Computed values

Cu2Mg in #139, ε_[100] = +1.5%, uniaxial; GGA-PBE (remark: doubtful); cell parameter along the c axis 8.949 Å; longest center-to-vertex distance in the Cu coordination polyhedron 3.230 Å
WLi8O6 in #148; WC (remark: doubtful); electronic density of states near the Fermi level (within about 0.4 eV) 0.445 states/eV per atom
SiO2 in I41/amd; GGA-PBE; lowest optical-branch frequency at the BZ center (negative for an imaginary mode) 332.3 cm⁻¹; direction-averaged optical dielectric constant 3.265 [experimental value: SiO2 (amorphous): electronic permittivity 2.15 (high-frequency dielectric constant)]
WMo3S8 in Pmm2, +1.8% shear strain between [100] and [010]; PET-OMat-S+D3(BJ) (machine-learned potential); total energy per atom referenced to zero strain 0.237 meV per atom; σ_shear 0.230 GPa
titanium nitride (TiN); LDA; electronic density of states near the Fermi level (within about 0.2 eV) 0.418 states/eV per atom; Fermi velocity averaged over the Fermi surface 7.119 10⁵ m/s
FeCu2 in Fm-3m; GGA-PBEsol; magnetization M 0.97 Bohr magnetons per atom
Sc2Ge2Te5 in P-3m1, +1% biaxial strain in the (0001) plane; rev-vdW-DF2; total energy per atom referenced to zero strain 1.538 meV per atom; direction-averaged in-plane stress σip (positive for tension) 0.820 GPa
β-tungsten monoboride, ε_[001] = +1.5%, uniaxial; r²SCAN; electronic density of states near the Fermi level (within about 0.2 eV) 0.364 states/eV per atom; Fermi velocity averaged over the Fermi surface 7.083 10⁵ m/s; total energy per atom referenced to zero strain 3.089 meV per atom; σ_uniaxial (tensile > 0) 6.418 GPa
Ni3Pt in #12, magnetic ordering: ferromagnetic; RPBE; volume 12.6 Å³/atom
ZrHfN2 in #187; GGA-PBE; electronic density of states near the Fermi level (within about 0.2 eV) 0.264 states/eV per atom; Fermi velocity averaged over the Fermi surface 6.221 10⁵ m/s
TiMoN2 in P63/mmc, at 16 GPa; GGA-PBEsol; a 2.786 Å; cell parameter along the c axis 10.96 Å; density ρ 7.751 g/cc; average nearest-neighbour interatomic distance 2.101 Å; minimum first-shell distance around Mo 2.135 Å; longest center-to-vertex distance in the Mo coordination polyhedron 2.135 Å
InNi2Sb in #51, ε_[001] = +2%, uniaxial; GGA-PBE; a 5.083 Å; cell length b 3.973 Å; cell parameter along the c axis 7.025 Å; density ρ 8.287 g/cc; average nearest-neighbour interatomic distance 2.586 Å; minimum first-shell distance around Ni 2.542 Å
RuLaBa2O6 in #12; MACE-MPA-0 (machine-learned potential); volume 16.1 Å³/atom [experimental value: RuLaBa2O6 (P-1): volume 15.59 Å³/atom (diffraction)]
Pr2O3 in P-3m1, +3% uniaxial strain along [1-100], other dimensions held; SevenNet-0 (machine-learned potential); total energy per atom referenced to zero strain 8.532 meV per atom; σ_uniaxial (tensile > 0) 5.513 GPa
normal spinel magnesium orthostannate; GGA-PBE; density ρ 4.712 g/cc; average nearest-neighbour interatomic distance 2.024 Å; a 8.672 Å; average nearest-neighbor distance at the 6-coordinate Mg site 2.104 Å [experimental value: density 4.74 g/cm³, a = 8.58 Å (spinel)]
Y3NiAlS7 in P63, spins alternating (0001) planes; GGA-PBE; volume 20.3 Å³/atom
SnC7 in R3; GFN1-xTB (tight binding); volume 7.1 Å³/atom
Ge3Se2O4 in #5; LDA (remark: doubtful: it includes the strain energy of another functional's geometry); ΔEf -1.17 eV/atom
BiTaSe4, sheet; GGA-PBEsol; work function Φ 5.64 eV
tantala (Ta2O5) in #59, ε_[001] = +0.75%, uniaxial; GGA-PBEsol; volume 13.9 Å³/atom [experimental value: unstrained Ta2O5 (Pmmm): volume 12.73 Å³/atom (diffraction)]
AlIn2Sb3 in #119; r²SCAN; G_VRH 25.30 GPa; Hill-averaged Young's modulus 64.82 GPa; elastic modulus C11 88.39 GPa; elastic modulus C12 22.22 GPa; elastic modulus C13 37.64 GPa
In13Ni9Er4 in #187; GGA-PBE; ΔEf -0.24 eV/atom
bcc indium; WC; volume 25.9 Å³/atom [experimental value: In (I4/mmm): volume 25.49 Å³/atom (diffraction)]
Hf2SnSrO6 in #25; MACE-MPA-0 (machine-learned potential); lowest optical-branch frequency at the BZ center (negative for an imaginary mode) -118.3 cm⁻¹
HFeO2 in #31, biaxial ε∥ = +0.8%, (001) plane; GGA-PBEsol; a 2.800 Å; cell length b 4.237 Å; cell parameter along the c axis 4.669 Å; density ρ 5.327 g/cc; average nearest-neighbour interatomic distance 1.355 Å; minimum first-shell distance around H 1.076 Å [experimental value: unstrained HFeO2 (goethite (α), Pnma): density 4.3 g/cm³]
H2SiMoO6 in R-3; RPBE (remark: doubtful: it includes the strain energy of another functional's geometry); ΔEf -1.30 eV/atom
3R graphite (carbon), starting from R-3m structure 2; rev-vdW-DF2; energy difference ΔE with respect to the P63/mmc phase 0.21 meV per atom
PtVTe4 in #10, biaxial ε∥ = -2.4%, (001) plane; MACE-MPA-0 (machine-learned potential); total energy per atom referenced to zero strain 5.404 meV per atom; direction-averaged in-plane stress σip (positive for tension) -1.372 GPa
rutile GeO2 in P42/mnm, at 10 GPa; GW (G0W0@LDA); calculated energy gap 4.30 eV [experimental value: GeO2 (rutile, P42/mnm) at ambient pressure: band gap 4.68 eV]
SnIn6Au2 in #164, (0001) biaxial strain, ε∥ = +2.4%, ε⊥ = 0; r²SCAN; average nearest-neighbour interatomic distance 2.908 Å; minimum first-shell distance around Sn 3.055 Å; longest center-to-vertex distance in the Sn coordination polyhedron 3.392 Å
Co5La3GeO14 in #1; PBE+U; maximum spin magnetic moment on a single atom 3.000 Bohr magnetons
Zr2Ti3N5 in C2/m, +0.75% biaxial strain in the (001) plane; LDA; volume 10.2 Å³/atom